Computed values

crystal & symmetry & system & expt. & theory & result \\
\hline
WSSe & - & 2D slab & - & PBE & unit-cell parameter a 3.251 Å; thickness excluding van der Waals radii 3.253 Å \\
2H-tin(IV) sulfide & P$\bar{3}$m1 & phosphorus-on-sulfur substitution ($\mathrm{P_{S}}$), under -1.6% of biaxial strain in the (0001) plane, 5.56% P & - & PBE+D3(BJ) & unit-cell parameter a 3.609 Å; lattice constant c 5.746 Å; mean dopant–neighbour distance over the 3 closest atoms 2.573 Å; volumetric strain based on volume per atom -2.433 % \\
ordered GaAs$_{0.25}$P$_{0.25}$Sb$_{0.5}$ & Pm & silicon-on-phosphorus substitution ($\mathrm{Si_{P}}$), 1 in 4 & - & r2SCAN & unit-cell parameter a 6.831 Å; unit cell dimension b 4.088 Å; lattice constant c 7.166 Å; mean dopant–neighbour distance over the 4 closest atoms 2.403 Å; volumetric strain based on volume per atom 0.256 % \\
Ti$_3$NbAl$_2$C$_2$ & P3m1 & nitrogen-on-carbon substitution ($\mathrm{N_{C}}$) (next to 6 Ti), 1 in 8 & - & PBE & unit-cell parameter a 3.064 Å; lattice constant c 13.80 Å; mean dopant–neighbour distance over the 6 closest atoms 2.098 Å; volumetric strain based on volume per atom -0.718 % \\
Pb$_3$CdSe$_4$ & R$\bar{3}$m & bismuth-on-lead substitution ($\mathrm{Bi_{Pb}}$) (site 1 of 2), 1 in 12 & - & PBEsol & unit-cell parameter a 4.238 Å; lattice constant c 41.29 Å; mean dopant–neighbour distance over the 6 closest atoms 2.972 Å; volumetric strain based on volume per atom -0.039 % \\
PtNi$_3$Ge$_2$Si$_2$ & Amm2 & - & - & PBE & unit-cell parameter a 3.360 Å; unit cell dimension b 6.523 Å; lattice constant c 9.762 Å \\
Fe$_3$Co$_5$Pt$_8$ & Amm2 & manganese-on-cobalt substitution ($\mathrm{Mn_{Co}}$) (site 1 of 5), 20% Mn & - & PBEsol & unit-cell parameter a 2.678 Å; unit cell dimension b 5.362 Å; lattice constant c 29.59 Å; mean dopant–neighbour distance over the 12 closest atoms 2.673 Å; volumetric strain based on volume per atom 1.125 % \\
Sr2PbTiO6 & P4mm & Ta substituting for Ti, 1 in 4 & - & PBE & unit-cell parameter a 3.976 Å; lattice constant c 9.693 Å; mean dopant–nearest-neighbour distance 1.840 Å; volumetric strain based on volume per atom 1.351 % \\
MgY2Ge2 & P4/mbm & - & - & PBEsol & unit-cell parameter a 7.200 Å; lattice constant c 4.193 Å \\
hexagonal close-packed magnesium metal & - & substitutional silicon ($\mathrm{Si_{Mg}}$), 6.25% Si & - & PBEsol & unit-cell parameter a 3.123 Å; lattice constant c 5.122 Å; mean dopant–neighbour distance over the 12 closest atoms 3.080 Å; volumetric strain based on volume per atom -3.402 % \\
ThCr2Si2-type LaIr$_2$Si$_2$ & - & - & a = 4.111, c = 10.3 Å (ThCr2Si2-type (low-temperature polymorph), 300 K, powder XRD) & PBE & unit-cell parameter a 4.137 Å; lattice constant c 10.38 Å; D$_{calc}$ 10.83 g/cm3; mean NN distance 2.584 Å; shortest interatomic contact 2.427 Å \\
Hf$_5$NbC$_6$ & C2/m & - & - & PBE & unit-cell parameter a 5.652 Å; unit cell dimension b 9.793 Å; lattice constant c 5.654 Å; D$_{calc}$ 11.90 g/cm3; mean NN distance 2.291 Å; conventional unit cell angle β 109.5 ° \\
ordered Cs$_{0.5}$K$_{0.5}$HF$_2$ & I422 & under +1.6% of biaxial strain in the (001) plane & - & PBEsol & unit-cell parameter a 6.020 Å; lattice constant c 7.241 Å \\
ordered Si$_{1.5}$Ge$_{0.5}$C & Pm & phosphorus-on-germanium substitution ($\mathrm{P_{Ge}}$) (site 1 of 2), 1 in 4 & - & PBE & unit-cell parameter a 5.953 Å; unit cell dimension b 3.287 Å; lattice constant c 8.159 Å; mean dopant–neighbour distance over the 4 closest atoms 2.250 Å; volumetric strain based on volume per atom -1.218 % \\
tetragonal rutile stannic oxide & - & under +3% of biaxial strain in the (001) plane & unstrained SnO2 (P42/mnm): a = 4.737, c = 3.186 Å (diffraction) & LDA & unit-cell parameter a 4.872 Å \\
ordered Sn$_{0.125}$Si$_{0.875}$ & R3 & aluminum-on-tin substitution ($\mathrm{Al_{Sn}}$), 25% Al & - & PBE & unit-cell parameter a 9.705 Å; lattice constant c 5.785 Å; mean dopant–neighbour distance over the 4 closest atoms 2.496 Å; volumetric strain based on volume per atom -1.072 % \\
TaNb$_2$N$_3$ & Amm2 & - & - & PBEsol & unit-cell parameter a 2.862 Å; unit cell dimension b 2.932 Å; lattice constant c 15.23 Å \\
MoReS$_4$ & P$\bar{1}$ & selenium-on-sulfur substitution ($\mathrm{Se_{S}}$) (site 3 of 4), 1 in 16 & - & PBE+D3(BJ) & unit-cell parameter a 3.127 Å; unit cell dimension b 5.449 Å; lattice constant c 12.52 Å; mean dopant–neighbour distance over the 3 closest atoms 2.536 Å; volumetric strain based on volume per atom 1.294 % \\
ordered Al$_{0.5}$Ga$_{0.5}$P & P$\bar{4}$m2 & - & - & LDA & unit-cell parameter a 3.829 Å; lattice constant c 5.411 Å \\
YCI & C2/m & - & a = 7.174, b = 3.866, c = 10.412 Å (diffraction structure determination, on the paper's own axes) & PBE+D3(BJ) & unit-cell parameter a 7.202 Å; unit cell dimension b 3.857 Å; lattice constant c 10.38 Å; D$_{calc}$ 5.257 g/cm3; mean NN distance 2.246 Å; conventional unit cell angle β 93.81 ° \\
LaYCu$_2$Sb$_4$ & P4mm & barium-on-lanthanum substitution ($\mathrm{Ba_{La}}$), 1 in 4 & - & PBEsol & unit-cell parameter a 4.312 Å; lattice constant c 10.03 Å; mean dopant–neighbour distance over the 12 closest atoms 3.370 Å; volumetric strain based on volume per atom 1.500 % \\
CoCrSi$_2$ & P2$_1$ & - & - & PBEsol & unit-cell parameter a 4.512 Å; unit cell dimension b 4.404 Å; lattice constant c 4.519 Å; D$_{calc}$ 6.180 g/cm3; mean NN distance 2.286 Å; conventional unit cell angle β 90.29 ° \\
TiSnS$_3$Se & P3m1 & - & - & r²SCAN+D3(BJ) & unit-cell parameter a 3.589 Å; lattice constant c 11.77 Å \\
ordered Sn$_{0.5}$Si$_{0.5}$C & R3m & - & - & PBE & unit-cell parameter a 3.349 Å; lattice constant c 16.50 Å; D$_{calc}$ 5.309 g/cm3; mean NN distance 1.963 Å; shortest interatomic contact 1.862 Å \\
nickel monosilicide & Pmmn & platinum-on-nickel substitution ($\mathrm{Pt_{Ni}}$), 1 in 16 & - & PBEsol & unit-cell parameter a 2.984 Å; unit cell dimension b 3.286 Å; lattice constant c 4.697 Å; mean dopant–neighbour distance over the 10 closest atoms 2.551 Å; volumetric strain based on volume per atom 1.940 % \\
Mo3CrS4Se4 & P3m1 & Ta substituting for Mo (next to 6 S), 1 in 9 & - & rVV10 & unit-cell parameter a 3.275 Å; lattice constant c 25.23 Å; mean dopant–neighbour distance over the 6 closest atoms 2.476 Å; volumetric strain based on volume per atom 0.338 % \\
HfNb$_2$CN$_2$ & P$\bar{3}$m1 & - & - & PBEsol & unit-cell parameter a 3.147 Å; lattice constant c 7.689 Å \\
α-aluminium & - & - & a = 4.05 Å (fcc), density 2.7 g/cm³ (cast) & r2SCAN & unit-cell parameter a 3.987 Å; D$_{calc}$ 2.827 g/cm3; mean NN distance 2.819 Å; Al–neighbour distance averaged over the 12 closest atoms 2.819 Å \\
BiSbSeTe$_2$ & C2/m & - & - & PBE+D3(BJ) & unit-cell parameter a 19.84 Å; unit cell dimension b 4.241 Å; lattice constant c 7.356 Å; D$_{calc}$ 7.190 g/cm3; mean NN distance 2.996 Å; conventional unit cell angle β 97.07 ° \\
Sr$_2$ZnBi$_2$ & Ibam & lanthanum-on-strontium substitution ($\mathrm{La_{Sr}}$), 25% La & - & PBE & unit-cell parameter a 6.988 Å; unit cell dimension b 13.88 Å; lattice constant c 6.932 Å; mean dopant–neighbour distance over the 8 closest atoms 3.386 Å; volumetric strain based on volume per atom -2.329 % \\
magnesium metasilicate & R32 & gallium-on-silicon substitution ($\mathrm{Ga_{Si}}$), 1 in 8 & - & PBE & unit-cell parameter a 4.927 Å; lattice constant c 13.02 Å; mean dopant–neighbour distance over the 6 closest atoms 2.011 Å; volumetric strain based on volume per atom 2.204 % \\
wurtzite indium(III) nitride & P6$_3$mc & - & a = 3.548 Å (hexagonal), density 6.88 g/cm³ & PBE & unit-cell parameter a 3.583 Å; lattice constant c 5.791 Å; D$_{calc}$ 6.646 g/cm3; mean NN distance 2.184 Å; shortest interatomic contact 2.184 Å \\